DFT results

| crystal | symmetry | case | functional | remark | result | experiment |
|---|---|---|---|---|---|---|
| Zn4Pt2Y | P42/mnm, no. 136 | (310) slab | r2SCAN meta-GGA | - | work function 3.9 eV | - |
| Ba3Si6O12N2 | P-3, no. 147 | - | r2SCAN meta-GGA | - | bulk modulus 78 GPa | - |
| CoBiO3 | Pnma, no. 62 | - | derived from the RPA on the spins' coupling (on r²SCAN+U's orbitals) | - | lead of the best antiparallel order over parallel spins by the RPA 197 meV per magnetic atom | - |
| Sr3ZnTa2O9 | P-3m1 | - | the RPA on formation and cohesion (on r²SCAN's orbitals) | - | cohesive energy by the RPA 6.03 eV per atom; formation energy by the RPA -3.098 eV per atom | - |
| Ba8Sb4O17 | Cm, no. 8 | - | HSE06 hybrid DFT | - | calculated band gap 3.1 eV | - |
| SrGe3 | I4/mmm, no. 139 | - | r2SCAN meta-GGA | - | formation energy -0.3 eV per atom | - |
| SbSiTe3 | R-3, no. 148 | - | r²SCAN+rVV10 | - | volume 33 Å³ per atom | - |
| Ni7Na2O14 | P-1, no. 2 | - | a test of r²SCAN+U's magnetic order (no splitting calculated) | not an altermagnet | mean altermagnetic splitting in HSE06 0.000 eV | - |
| AlCuZr | Imma, no. 74 | - | derived from the RPA on the volume (on r²SCAN's orbitals) | - | density by the RPA 6.22 g/cm³ | - |
| Be17Nb2 | R-3m, no. 166 | - | r2SCAN meta-GGA | - | density 3.35 g/cm³; energy above competing phases -34 meV/atom; cohesive energy 4.29 eV/atom; states at Fermi level 0.20 per eV per atom | density = 3.28 g/cm³ (hexagonal, theoretical density) |
| Mn4TmSi2 | Cmmm, no. 65 | (041) slab | r2SCAN meta-GGA | - | work function 3.9 eV | - |
| ordered In0.5Ga0.5As0.5P0.5 | R3m, no. 160 | - | r2SCAN meta-GGA | - | shear modulus 39 GPa; Young's modulus 99 GPa | - |
| SiTeS | P21/c, no. 14 | - | HSE06 hybrid DFT | - | calculated least direct gap 2.75 eV; calculated band gap with spin-orbit coupling 2.64 eV | - |
| W3Mn20C6 | R-3m | - | r²SCAN+DMFT at 600 K with a fixed double counting | - | magnetic ions' share of the states at the poorer edge of the gap by DMFT, taken as 0 if there is no gap or a wide band sets it 0.00 % | - |
| ReTaHf | Imma, no. 74 | - | r2SCAN meta-GGA | - | net magnetic moment 0.0 μB per atom | - |
| vacancy-ordered double perovskite Rb2TeCl6 | Fm-3m, no. 225 | - | r²SCAN+rVV10 | - | bulk modulus 18 GPa | - |
| anti-ThCr2Si2-type BiGd2O2 | - | - | r2SCAN meta-GGA | - | largest atomic moment 6.85 μB; magnetisation 0.00 T; size of the spin polarisation at Fermi level 0.00 %; lead of parallel spins over the best other order -8 meV per magnetic atom | - |
| CuGeAsTe | Pmn21, no. 31 | - | r²SCAN+rVV10 | - | net magnetic moment 0.0 μB per atom | - |
| defect chalcopyrite In2ZnTe4 | - | - | HSE06 hybrid DFT | - | calculated least direct gap 1.73 eV; calculated band gap with spin-orbit coupling 1.42 eV | smallest direct gap = 1.87 eV (reflectivity), band gap = 1.4 eV (roughly, a direct gap, at an unstated temperature, by optical absorption) |
| Pb4Ni3Sc4 | R3, no. 146 | - | PBEsol+DMFT at 600 K with a fixed double counting, paramagnetic | - | paramagnet's gap by DMFT 0.0 eV; mass enhancement by DMFT 1.06; electronic heat capacity coefficient γ by DMFT, per formula unit 18.0 mJ/(mol K²); largest instantaneous local moment along one axis by DMFT 0.99 μB; paramagnet's largest lasting local moment along one axis by DMFT 0.00 μB | - |
| ordered CdSe0.75S0.25 | Pmn21, no. 31 | - | r2SCAN meta-GGA | - | shear modulus 15 GPa; Young's modulus 42 GPa | - |
| YNa3Br6 | P21/c, no. 14 | - | r2SCAN meta-GGA | - | shear modulus 9 GPa; Young's modulus 23 GPa | - |
| In2Te | P-3m1, no. 164 | - | r2SCAN meta-GGA | - | net magnetic moment 0.0 μB per atom | - |
| GeH3Cl | Cmc21 | - | HSE06 hybrid DFT | - | calculated band gap 5.9 eV | - |